DFT results

| crystal | symmetry | case | functional | remark | result | experiment |
|---|---|---|---|---|---|---|
| cubic double perovskite Ba2ZnWO6 | - | -1.2% uniaxial strain along [110] | PBEsol | without LO-TO splitting | highest Γ-point phonon frequency 815 1/cm | unstrained Ba2ZnWO6 (Fm-3m): highest zone-centre phonon 822 cm⁻¹ (powder, Raman) |
| hexagonal CdS | - | - | optB88-vdW | - | mean atomic volume 26.0 A^3/atom | volume 25.12 Å³/atom (diffraction) |
| monoclinic Y2GeSiO7 | C2/m | C2/m order with 0% unlike pairs | PBEsol | - | E_form -3.01 eV atom⁻¹ | - |
| monoclinic AgBiO2 | C2/m | - | LDA | - | mean atomic volume 17.5 A^3/atom | - |
| orthorhombic PtNiGeSi | Pmn21 | - | SCAN | - | computed bandgap energy 0.00 eV | - |
| rhombohedral InGaScAlSe6 | R3 | - | WC | - | E_form -0.87 eV atom⁻¹ | - |
| TaNbW2Mo2 | Amm2 | +0.8% biaxial strain in the (100) plane | MACE-MPA-0 (machine-learned potential) | - | energy difference ΔE with respect to the unstrained lattice 3.662 meV atom⁻¹; mean in-plane stress (negative in compression) 4.351 GPa | - |
| orthorhombic TaVSiGe | Pmm2 | - | SevenNet-l3i5 (machine-learned potential) | doubtful: it relaxed to a cell whose proportions differ from the given one's by over 8%; without LO-TO splitting | highest Γ-point phonon frequency 412 1/cm | - |
| hexagonal K2Hg2PSb | P-6m2 | - | MACE-MPA-0+D3(BJ) (machine-learned potential) | - | elastic modulus C44 13.85 GPa | - |
| orthorhombic Cs2MnTe2 | Ibam | - | TASK | - | magnetic moment per atom 1.00 μB/atom | - |
| rhombohedral ordered Sn0.125Si0.875 | R3 | - | PBE | - | lowest zone-center optical phonon frequency (negative if imaginary) 94.18 1/cm | - |
| Au4Ge3 | R-3m | - | PBE+D3(BJ) | - | electronic DOS in a window of about ±0.2 eV centered on the Fermi energy 0.327 states/eV per atom | - |